Computed values

| compound | space group | lab value | theory | Eg (r2SCANh) [eV] | offset of the lowest direct bandgap above the fundamental bandgap with the r2SCANh hybrid functional [eV] |
|---|---|---|---|---|---|
| monoclinic Gd2Ni2O5 | C2/c, #15 | - | r²SCANh | 2.86 | 0.00 |
| pseudobrookite ferric titanate | - | band gap 2.18 eV | r²SCANh | 3.04 | 0.00 |
| layered Li2MnO3 | C2/m | band gap 2.17 eV (powder, diffuse reflectance) | r²SCANh | 3.83 | 0.06 |
| SrCoRuO5 | C2/c | - | r²SCANh | 1.35 | 0.34 |